{"compound": "Ba1 Cl1 N1 Sr1", "space_group": "R3m", "system": "neutral barium vacancy, 28 atoms per supercell", "method": "DD-r2SCANH", "theoretical energy of the lowest unoccupied state relative to the highest occupied state [eV]": 1.522, "net spin magnetic moment per cell [μB]": 2, "largest single-site spin moment (m_max) [μB]": 0.662}
{"compound": "Ge3 Mo5 Si3 Ti5", "space_group": "Cm", "system": "neutral molybdenum antisite on the titanium site (next to 3 Ge, 1 Mo and 2 Si), 32-atom cell, chemical potentials of the pure elements", "method": "HSE06", "remark": "doubtful: it includes the strain energy of another functional's geometry", "formation energy [eV]": 1.50}
{"compound": "Al2 Ni2 Sc1(100) surface", "space_group": "P4/nmm", "system": "7.6 Å thick film", "method": "PBEsol", "E_surf [J m⁻²]": 1.70}
{"compound": "barium cobaltite", "space_group": "Cmcm", "method": "r2SCAN+rVV10", "largest single-site spin moment (m_max) [μB]": 1.986, "experiment": "BaCoO3 (P63/mmc): ordered moment = 0.53 μB (for Co, by neutron diffraction, on a powder)"}
{"compound": "Sc4PtNi3", "space_group": "R-3m", "system": "(11-20) surface, 11.2 Å film", "method": "HSE06", "theoretical band gap E_g [eV]": 0.00}
{"compound": "Sr5 Tl3", "space_group": "Fmmm", "system": "neutral hydrogen interstitial, supercell size: 32 atoms, chemical potential limit: Sr-rich", "method": "r2SCAN+SOC", "remark": "doubtful: it includes the strain energy of another functional's geometry", "formation energy [eV]": -0.83}
{"compound": "Pt1 Sb1 Se1", "space_group": "Pmn21", "method": "PBEsol", "enthalpy of formation [eV per atom]": -0.42}
{"compound": "ScRh2Si", "space_group": "I4/mmm", "system": "(100) surface, 8.2 Å film", "method": "mBEEF", "remark": "doubtful: it includes the strain energy of another functional's geometry", "E_surf [J m⁻²]": 1.59}
{"compound": "Pt1 Ti2(100) surface", "space_group": "I4/mmm", "system": "7.8 Å thick film", "method": "HSE06", "vacuum work function [eV]": 3.67}
{"compound": "Co2 Ga2 Sr1(100) surface", "space_group": "I4/mmm", "system": "4.1 Å thick film", "method": "HISS", "remark": "doubtful", "vacuum work function [eV]": 3.34}
{"compound": "Co3AgCu3", "space_group": "P63mc", "method": "PBEsol", "DOS within ~0.4 eV of E_F [states/eV per atom]": 0.734, "spin polarization P close to the Fermi level [%]": -53.04, "largest single-site spin moment (m_max) [μB]": 1.602}
{"compound": "In8 S1 Se4 Te3", "space_group": "P3m1", "system": "neutral tellurium vacancy (site 3 of 3), 48-atom cell, chemical potentials of the pure elements", "method": "BEEF-vdW", "remark": "doubtful: it includes the strain energy of another functional's geometry", "formation energy [eV]": 1.00}
{"compound": "Gd2Ge2O7", "space_group": "P1", "system": "Ga substituting for Ge (site 4 of 4), 1 in 8", "method": "PBEsol", "substitution energy E_sub [eV]": 1.80}
{"compound": "Ba2LaTaO6", "space_group": "R-3", "system": "Hf substituting for Ba, 1 in 8", "method": "PBEsol", "substitution energy E_sub [eV]": 3.28}
{"compound": "Bi1 Br1 Mg1 S2(100) surface", "space_group": "C2/m", "system": "12.6 Å thick film", "method": "PET-OMat-S (machine-learned potential)", "E_surf [J m⁻²]": 0.32}
{"compound": "Hg2 Mg1 S1 Te2", "space_group": "P1", "method": "HISS", "theoretical band gap E_g [eV]": 1.21}